Simulation summary

MnFeCo4Ga2 [R3m], +1.2% biaxial strain in the (11-20) plane; MACE-MPA-0 (machine-learned potential); energy relative to the unstrained cell 3.753 meV/atom; mean in-plane stress, positive in tension 4.097 GPa
Ba2TiRuO6 [P4/mmm]; optPBE-vdW; density of states within about 0.2 eV of the Fermi level 0.439 states/eV per atom
tetragonal LaPtPO [P4/nmm, tetragonal]; DFT-r2SCAN; formation energy -2.13 eV per atom
Ta11Cr [Cmmm]; MACE-MPA-0 (machine-learned potential); volume 17.6 Å³ per atom
monoclinic Hf₂VS₄Te₂ [Cm, monoclinic]; HSE06+D3(BJ); largest spin moment on one atom 1.798 μB
tetragonal Na₂ZnSiSe₄ [I-4, tetragonal]; vdW-DF; electron effective mass 0.24 electron masses
fluorite-type CoSi₂ [Fm-3m, cubic]; DFT-PBEsol; elastic constant C44 93.59 GPa; Poisson's ratio (Hill average) 0.333; longitudinal speed of sound in a polycrystal 7.576 km/s; transverse speed of sound in a polycrystal 3.792 km/s; elastic Debye temperature 545.8 K; vs expt.: C44 = 84 GPa (single crystal, 298 K, ultrasonic), Debye temperature = 520 K (calorimetric, low-temperature specific heat)
monoclinic PAsTe₃ [P2₁/m, monoclinic]; DFT-r2SCAN; mean distance from the P site to its 6 nearest neighbours 2.848 Å
Pb3SeTe2 [Cmmm]; DFT-r2SCAN; density of states within about 0.2 eV of the Fermi level 0.415 states/eV per atom
monoclinic HfZrTi₂Ni₄Si₄ [Cm, monoclinic], [100] axis strained uniaxially by +0.8%; DFT-r2SCAN; longest distance from Zr to its first shell of neighbours 3.417 Å
tetragonal Zr₄NiGa [P4/mcc, tetragonal], at 6 gigapascals; LAK; volume 19.4 Å³ per atom
monoclinic Li₂CdSiS₃Te [Cm, monoclinic]; PBEsol+D3(BJ); electron effective mass 0.24 electron masses
monoclinic TaWCo₃ [Cc, monoclinic]; DFT-HSE06; calculated band gap 0.00 eV
rhombohedral ZnGeN₂ [R-3m, rhombohedral]; WC; volume 12.9 Å³ per atom; vs expt.: ZnGeN2 (Pna21): volume = 11.40 Å³/atom (diffraction)
monoclinic La₂Pd₅PtSi [Cm, monoclinic]; DFT-r2SCAN; mean distance from the La site to its 15 nearest neighbours 3.229 Å
CsLaOTe [R3m]; DFT-HSE06; volume 30.2 Å³ per atom
tetragonal CoNi₂Ga [P4/mmm, tetragonal], (001) biaxial strain, ε = -2%; DFT-r2SCAN (remark: without LO-TO splitting); highest zone-center phonon 294 cm⁻¹
tetragonal Rb₂ZnSnTe₄ [I-42m, tetragonal]; M11; calculated smallest direct gap 5.967 eV
hexagonal La₃Ag₂NiSn₃ [P-62m, hexagonal]; MACE-MPA-0 (machine-learned potential); lowest optical phonon at the zone centre (negative if imaginary) 62.45 cm⁻¹
orthorhombic CBr₃F [Pnma, orthorhombic], at 1.5 gigapascals; PET-OMAD-S+D3(BJ) (machine-learned potential); lowest optical phonon at the zone centre (negative if imaginary) 25.88 cm⁻¹
trigonal In₅GaP₆ [P3m1, trigonal], (0001) biaxial strain, ε = -1%; HSE06@PBE; calculated band gap 1.24 eV
rhombohedral PbTl₂MoWO₈ [R3m, rhombohedral]; DFT-HSE06; volume 18.3 Å³ per atom
tetragonal CaAl₂Sb [P4/mmm, tetragonal]; r2SCAN+SOC; density of states within about 0.2 eV of the Fermi level 0.425 states/eV per atom
C7H7ClO4 [P-1], at 1 GPa; mBJ (remark: doubtful); hole mass (harmonic mean over directions) 3.823 m_e
HfNi2Zn [P4/mmm]; DFT (LDA); density of states within about 0.2 eV of the Fermi level 0.640 states/eV per atom; mean Fermi velocity 4.025 10⁵ m/s; shear modulus (Hill average) 58.18 GPa; Young's modulus (Hill average) 158.5 GPa; elastic constant C11 224.9 GPa; elastic constant C12 170.5 GPa
rhombohedral ScTi₃Co₈ [R3m, rhombohedral]; DFT-PBEsol; formation energy -0.35 eV per atom
tetragonal Zn₂SnO₄ [I-42d, tetragonal], at 2.5 gigapascals; DFT-HSE06; calculated smallest direct gap 2.773 eV
rhombohedral ZrPtNi₃Pd [R3m, rhombohedral]; DFT-r2SCAN; volume 13.6 Å³ per atom
tetragonal Cs₂TcFCl₅ [I4mm, tetragonal]; DFT-PBEsol; volume 28.0 Å³ per atom
orthorhombic Pt₃Rh₂CuAl₆ [Cmmm, orthorhombic]; vdW-DF-C09; volume 13.9 Å³ per atom
tetragonal CSe₂ [P4₂/mnm, tetragonal], pressure: 3 GPa, input structure: P42/mnm; r2SCAN+D3(BJ); volume 24.0 Å³ per atom
trigonal VSn₂SSe₅ [P3m1, trigonal], using the TaSn₂SSe₅ cell parameters; SCAN+rVV10; magnetic moment 0.11 μB per atom